## lithium indium oxide (LiInO2) (space group P4/mmm), under an applied pressure of 20 GPa
rev-vdW-DF2 results
cell volume per atom: 9.3 Å3/atom

## GaAlSbBi (space group P3m1), biaxial ε_∥ = +1.5%, (0001) plane
HSE06 results
calculated band gap: 0.00 eV

## YGaN2 (space group P3m1), biaxial ε_∥ = -2.4%, (0001) plane
PBE results
mean in-plane stress σ_∥ (positive = tensile): -4.193 GPa

## Ga3AlAs2Sb2 (space group Pmm2)
SevenNet-0 (machine-learned potential) results
remark: without LO-TO splitting
highest phonon wavenumber at q = 0 (without LO–TO splitting): 307 1/cm

## GeSi2O6 (space group C2), biaxial ε_∥ = +0.5%, (010) plane
PET-OMat-S+D3(BJ) (machine-learned potential) results
cell volume per atom: 13.1 Å3/atom

## Ca2SnTiO6 (space group P4/mmm)
PBE results
calculated band gap: 1.79 eV

## TiPBr, sheet, in-plane uniaxial ε = -3%, ⊥ shortest lattice translation
PBEsol results
calculated band gap: 0.00 eV

## YSc2N3 (space group Immm)
PBE results
remark: doubtful: the gap is so narrow that the bands may be crossed or inverted
calculated direct band gap: 0.579 eV

## Sc2Se2Te, sheet, +1.5% in-plane biaxial strain
PBE results
average nearest-neighbor distance: 2.766 Å
geometric thickness (center to center of the outermost atoms): 6.384 Å
minimum first-shell coordination distance d_min of Sc: 2.642 Å
maximum distance from Sc to its first-shell neighbors: 2.910 Å

## Co2IrSi6 (space group P-3m1)
PBE results
calculated band gap: 0.00 eV

## SnZnTe2 (space group P-6m2)
r²SCANh results
calculated direct band gap: 1.599 eV

## Eu4Rh7Pb6 (space group Im-3m)
PBE+U results
lattice parameter a: 9.147 Å

## PtCu2Al3 (space group P4/mmm)
PBE results
remark: doubtful: it includes the strain energy of another functional's geometry
formation energy: -0.44 eV per atom

## CaSnO2Se (space group Amm2), at 10 GPa
GW (G0W0@PBE) results
calculated direct band gap: 1.807 eV

## HfZr3Se8 (space group P-43m), at 0.5 GPa
LDA results
calculated band gap: 0.36 eV

## Pb2ZrTiO6 (space group Pmm2)
PBE results
cell volume per atom: 14.3 Å3/atom

## YNbSe4 (space group P-6m2)
PBE+D3(BJ) results
density ρ: 5.779 g cm⁻³
average nearest-neighbor distance: 2.723 Å
lattice parameter a: 3.563 Å
c-axis length: 13.01 Å
mean distance d_avg of the 6 nearest atoms from the Y site: 2.816 Å

## Cs2Sn2Cl3Br3 (space group P-4m2), +3.6% uniaxial strain along [100]
LDA results
cell volume per atom: 35.5 Å3/atom

## HfSSe, sheet
PBE results
remark: without LO-TO splitting
highest phonon wavenumber at q = 0 (without LO–TO splitting): 302 1/cm

## Ni3SeO6 (space group R3), at the lattice parameters of Ni3TeO6
PBEsol results
maximum spin magnetic moment on a single atom: 1.397 μ_B

## K5RbS6 (space group Amm2), biaxial ε_∥ = -3%, (100) plane
PBE results
remark: without LO-TO splitting
highest phonon wavenumber at q = 0 (without LO–TO splitting): 471 1/cm

## zirconium oxide (ZrO2) (space group P42/nmc), +3% uniaxial strain parallel to [001]
PET-OMat-S (machine-learned potential) results
remark: without LO-TO splitting
highest phonon wavenumber at q = 0 (without LO–TO splitting): 620 1/cm
expt.: unstrained ZrO2 (tetragonal, P42/nmc): highest zone-centre phonon 648 cm⁻¹ (powder, Raman spectroscopy)

## B2 nickel monoaluminide (space group Pm-3m), biaxial ε_∥ = +0.75%, (111) plane
EAM (force field) results
cell volume per atom: 11.5 Å3/atom
expt.: unstrained NiAl (Pm-3m): volume 11.96 Å³/atom (diffraction)

## WC-type molybdenum mononitride
PBE results
mean density of states in a window of roughly ±0.2 eV centred on E_F: 0.565 states/eV per atom
average electron speed at the Fermi level: 6.115 10⁵ m/s

## FeCo9 (space group P-6m2), under an applied pressure of 4.5 GPa
MACE-MPA-0 (machine-learned potential) results
cell volume per atom: 10.8 Å3/atom

## MoAlGe (space group P3212), +2.4% equibiaxial strain in (0001), other strain components zero
LDA results
mean density of states in a window of roughly ±0.2 eV centred on E_F: 0.596 states/eV per atom

## SnZrS2Te2, sheet, -0.75% biaxial strain in its plane
WC results
remark: doubtful
WF: 4.93 eV

## NaSbTe2 (space group R-3m), +1.2% uniaxial strain parallel to [0001]
PBE+D3(BJ) results
remark: doubtful; without LO-TO splitting
highest phonon wavenumber at q = 0 (without LO–TO splitting): 235 1/cm

## ZrTaCu2 (space group Pmma)
PBEsol results
Fermi-level density of states: 1.085 states/eV per atom

## Li2TaNbO6 (space group R-3), +2.4% equibiaxial strain in (0001), other strain components zero
MACE-MPA-0 (machine-learned potential) results
E_strained − E_unstrained: 11.92 meV per atom
mean in-plane stress σ_∥ (positive = tensile): 6.779 GPa

## SrLaFe2O6 (space group P4/mmm), no spin
PBEsol results
lattice parameter a: 3.771 Å
density ρ: 6.762 g cm⁻³
average nearest-neighbor distance: 2.022 Å

## ordered AlSe0.625S0.375 (space group P3m1)
PET-OMat-S+D3(BJ) (machine-learned potential) results
remark: without LO-TO splitting
highest phonon wavenumber at q = 0 (without LO–TO splitting): 472 1/cm